ordered Ba0.5Sr0.5TiO3 (space group R3m, no. 160) (biaxial ε∥ = +2%, (0001) plane) was studied in r²SCANh, where its calculated minimum direct band gap equals 3.492 eV. As measured, Ba0.5Sr0.5TiO3 (alloy, Pm-3m) has a smallest direct gap of 3.96 eV (film, optical transmittance).